Computed values

With PBEsol, we obtain for Ca2P (Pnnm) a density of 1.976 g/cm³, a mean distance to the nearest neighbour of 2.824 Å, a lattice constant a of 6.686 Å, a lattice constant b of 6.701 Å, a lattice constant c of 4.169 Å and a mean distance from the Ca site to its 3 nearest neighbours of 2.825 Å.
In experiments on Cu2CdSnSe4 (I-42m), a = 5.834 Å (tetragonal) and the density is 5.76 g/cm³ (tetragonal, experimental). Calculations on stannite Cu2CdSnSe4 (I-42m) with r²SCAN yield a lattice constant a of 5.852 Å, a lattice constant c of 11.47 Å, a density of 5.699 g/cm³, a mean distance to the nearest neighbour of 2.471 Å, a shortest distance from Cd to its first shell of neighbours of 2.661 Å and a longest distance from Cd to its first shell of neighbours of 2.661 Å.
With r²SCAN, we obtain for Zr4Si7Ge (Cm) a density of states within about 0.4 eV of the Fermi level of 0.269 states/eV per atom, a highest zone-centre vibration of the computed cell of 431.5 cm⁻¹ and an energy of mixing from ZrSi2 and ZrGe2 in the Cmcm structure of 8.414 meV/atom.
With r²SCAN, we obtain for ZnCd3Se4 (P-43m) a theoretical band gap of 1.18 eV.
Calculations on BaCuGe3 (I4mm) with MACE-MPA-0 (machine-learned potential) yield a bulk modulus of 56 GPa.
With r2SCAN+rVV10+SOC, we obtain for AgCa2Br5 (C2/c) (remark: doubtful: it includes the strain energy of another functional's geometry) a formation energy of -1.99 eV/atom.
Calculations on Al3PAs2 (Imm2) with PBEsol yield a volume of 22.1 Å³/atom.
With SevenNet-0 (machine-learned potential), we obtain for V3Mn6AlGa2 (Immm) a bulk modulus of 161 GPa.
As measured, unstrained Gd2O3 (Ia-3) has a volume of 15.70 Å³/atom (diffraction). Calculations on hexagonal gadolinium(III) oxide (-3.6% equibiaxial strain in (10-10)) with PBEsol yield a volume of 13.5 Å³/atom.
With r2SCAN+D3(BJ), we obtain for Sr2AuO2I (R-3m) (remark: doubtful) a hole mass (harmonic mean over directions) of 6.439 m_e.
With DD-PBE0, we obtain for H4SnP2F2 (C2/m) (-3% (001) biaxial strain, out-of-plane dimension fixed) a theoretical smallest direct gap of 3.242 eV.
Calculations on Ag3AlGa2O6 (C2/m) with OFR2 yield a volume of 10.9 Å³/atom.